{"formula": "AlNi", "sg": "R-3m, No. 166", "xc": "DFT-PBE", "remark": "without LO-TO splitting", "highest optical phonon frequency at Γ [cm^-1]": 340}
{"formula": "SnGe", "sg": "C2/m, No. 12", "case": "(001)-plane biaxial strain: +2.25%, cell clamped out of plane", "xc": "GFN1-xTB (tight binding)", "remark": "without LO-TO splitting", "highest optical phonon frequency at Γ [cm^-1]": 206}
{"formula": "CaMgNF", "sg": "I-4m2, No. 119", "xc": "PET-MAD-S 1.6 (machine-learned potential)", "remark": "without LO-TO splitting", "highest optical phonon frequency at Γ [cm^-1]": 550}
{"formula": "CuCo2AlO4", "sg": "C2/m, No. 12", "xc": "PET-OMAD-S (machine-learned potential)", "remark": "without LO-TO splitting", "highest optical phonon frequency at Γ [cm^-1]": 620}
{"formula": "PbCaF4", "sg": "R-3m, No. 166", "xc": "PET-MAD-S 1.6 (machine-learned potential)", "remark": "without LO-TO splitting", "highest optical phonon frequency at Γ [cm^-1]": 399}
{"formula": "α-Sn", "sg": "Fd-3m", "xc": "GFN1-xTB (tight binding)", "remark": "without LO-TO splitting", "highest optical phonon frequency at Γ [cm^-1]": 218, "experimental value": "Sn (diamond cubic (alpha-Sn), Fd-3m): highest zone-centre phonon = 198 cm⁻¹ (film, 300 K, Raman spectroscopy)"}
{"formula": "CaMg2Sb2", "sg": "P-3m1, No. 164", "case": "+1.2% isotropic strain within the (10-10) plane", "xc": "DFT-PBEsol", "remark": "without LO-TO splitting", "highest optical phonon frequency at Γ [cm^-1]": 240}
{"formula": "Zr2GeO6", "sg": "P-3m1", "xc": "rigid-ion Morse (force field)", "remark": "without LO-TO splitting", "highest optical phonon frequency at Γ [cm^-1]": 756}
{"formula": "Hg3STe2", "sg": "P3m1, No. 156", "case": "+1.5% uniaxial deformation along [0001], cell otherwise fixed", "xc": "DFT-PBEsol", "remark": "without LO-TO splitting", "highest optical phonon frequency at Γ [cm^-1]": 226}
{"formula": "ZrPCl", "sg": "P3m1, No. 156", "case": "+2.4% isotropic strain within the (0001) plane", "xc": "DFT (LDA)", "remark": "without LO-TO splitting", "highest optical phonon frequency at Γ [cm^-1]": 346}
{"formula": "BaSrZr2S6", "sg": "P-6m2", "xc": "PET-OMAD-S (machine-learned potential)", "remark": "without LO-TO splitting", "highest optical phonon frequency at Γ [cm^-1]": 371}
{"formula": "MgCdF4", "sg": "Cmmm", "case": "+3% biaxial strain in the (010) plane", "xc": "DFT-PBEsol", "remark": "without LO-TO splitting", "highest optical phonon frequency at Γ [cm^-1]": 468}